tetragonal ordered Mg₀.₅Cd₂.₅Y₄Ag (I4/mmm)
functional: SG4
remark: doubtful: it includes the strain energy of another functional's geometry
mixing energy relative to Mg₃Y₄Ag and Cd₃Y₄Ag in the P4/mmm structure: -1.277 meV per atom

rhombohedral BaRhPd₂Ga₄ (R3̄m), (112̄0) slab, 6.4 Å film
functional: PBEsol
workfunction: 3.83 eV

FeCo3Sn4 (Im-3m)
functional: SevenNet-0 (machine-learned potential)
modulus of rigidity (Hill average): 15.00 GPa
aggregate Young's modulus Y (VRH): 43.48 GPa
maximum zone-centre phonon frequency ω_max of the modelled cell: 187.9 cm-1
Poisson's ratio from the Hill-averaged bulk and shear moduli: 0.449
longitudinal wave speed c_L in a polycrystal: 4.136 km/s
transverse sound velocity v_t of the polycrystalline aggregate: 1.255 km/s

hexagonal LaIrAl (P6̄2m)
functional: PBEsol
DOS within ~0.4 eV of E_F: 0.693 states/eV per atom

Ta8Nb3 (C2/m), (110) surface, 4.4 Å film
functional: r²SCAN
E_surf: 2.65 J/m^2

tetragonal IrCu₂Al₉ (P4/mmm), neutral Al antisite on the Cu site, 48-atom cell
functional: PBEsol
DOS within ~0.4 eV of E_F: 0.354 states/eV per atom

ScPd6Sn2 (P-62m), (10-10) surface, 6.5 Å film
functional: SevenNet-0 (machine-learned potential)
E_surf: 1.01 J/m^2

tetragonal LaYPd₆ (P4/mmm), neutral Y vacancy, 32-atom cell, from the pure elements
functional: PET-OMat-S (machine-learned potential)
E_form: 5.09 eV

orthorhombic In₂AlN₂As (Imm2), (100) slab, 9.2 Å film
functional: SevenNet-0 (machine-learned potential)
E_surf: 0.56 J/m^2

BaCu2Al (R-3m), (10-10) surface, 7.4 Å film
functional: r²SCAN
workfunction: 3.35 eV

orthorhombic iron(III) arsenate (Pmn2₁)
functional: MACE-MPA-0 (machine-learned potential)
remark: not the ground state
volume per atom: 11.7 Å³/atom
experimental value: FeAsO4 (P21/c): volume 12.36 Å³/atom (diffraction)

tetragonal TiNi₆Ge (P4/mmm), Cu on the Ni site (next to 8 Ni and 4 Ti), 1 in 24
functional: LDA
DOS within ~0.4 eV of E_F: 0.477 states/eV per atom

α-PbO2-type GeO2 (Pbcn), Na substituting for Ge, 1 in 16
functional: RS-DDH
remark: doubtful
calculated width of the largest electronic gap close to E_F: 2.190 eV
experimental value: undoped GeO2 (rutile, P42/mnm): band gap 4.68 eV (10 K, optical absorption)

monoclinic MgHg₆Te₇ (Cm), neutral native Hg interstitial, 42-atom cell, from the pure elements
functional: optPBE-vdW
remark: doubtful: it includes the strain energy of another functional's geometry
E_form: 1.45 eV

monoclinic WMoVSe₆ (Cm), sheet, 1 layer
functional: r²SCAN
total magnetic moment per atom: 0.11 μB per atom

Ti6ZnBi (P-6m2), Ag substituting for Bi, 1 in 6
functional: r2SCAN+SOC
remark: doubtful: the average over energy may be far from the value at the Fermi level itself, and can even change the other way
DOS within ~0.4 eV of E_F: 1.087 states/eV per atom

tetragonal ordered ScTa₀.₅Nb₀.₅Ge (P4̄m2), (001) slab, 22.1 Å film
functional: r2SCAN+SOC
calculated band gap E_g: 0.00 eV

tetragonal ordered In₀.₆Al₀.₄As₀.₂Sb₀.₈ (I4̄m2)
functional: HSE06
ΔE_f: -0.26 eV atom⁻¹

tetragonal ordered Pt₃Al₀.₇₅Ga₀.₂₅ (P4̄2m)
functional: r²SCAN
DOS within ~0.4 eV of E_F: 0.486 states/eV per atom
mixing energy relative to Pt₃Al and Pt₃Ga in the I4/mcm structure: -0.141 meV per atom

tetragonal TiCoPtGa (I4̄m2), (100) slab, 7.7 Å film
functional: HSE06
remark: doubtful: it includes the strain energy of another functional's geometry
E_surf: 2.50 J/m^2

monoclinic TeSe₂ (C2), sheet, 5 layers
functional: rVV10
cleavage energy E_cl: 0.54 J/m^2

orthorhombic lanthanum ytterbium oxide (Pnma), (100) slab, 12.0 Å film
functional: PBEsol
workfunction: 4.72 eV

ZrPd2Cu (Pmmn), Hf substituting for Zr, 1 in 8
functional: HSE06
energy of substitution: -0.04 eV

tetragonal ordered Ba₂Sr₀.₇₅Ca₀.₂₅NBi (I4/mmm)
functional: r²SCAN
mass density: 5.956 g/cm3
⟨d_NN⟩: 2.896 Å
a: 11.07 Å
unit cell dimension c: 10.44 Å
mean nearest-neighbour (NN) distance of strontium for a coordination number of 2: 2.659 Å
mean nearest-neighbour (NN) distance of calcium for a coordination number of 2: 2.462 Å